Formula; Space group; System; Theory; Result; measured
La4Y2O9; R3; -; WC; calculated direct band gap 4.025 eV; -
ordered MoS1.5Se0.5; P21/m, monoclinic; (001) in-plane biaxial strain of -2.4%; r²SCAN+D3(BJ); volume 17.9 Å³ per atom; -
ordered Cd0.5Hg0.5Cl2; P-4m2, tetragonal; -; LDA (VWN); calculated electronic band gap 1.64 eV; -
F1 Li1; Fm-3m, cubic; external pressure of 10 GPa; WC; volume 7.5 Å³ per atom; F1 Li1 (Fm-3m) at ambient pressure: volume 8.17 Å³/atom (diffraction)
Fe1 Mn2 Nb1 O6; R3, rhombohedral; -; PBE+U; E_f -2.30 eV per atom; -
Co; Fd-3m; -; RPBE; net magnetic moment μ 1.77 μ_B/atom; Co (P63/mmc): saturation moment per atom 1.72 μB (from saturation magnetisation)
As1 B1; -; atomically thin sheet; PBE; average in-plane Young's modulus of the sheet 115.9 N/m; -
Nb1 Re1 Te4; P-6m2, hexagonal; external pressure of 4 GPa; TPSS; calculated electronic band gap 0.00 eV; -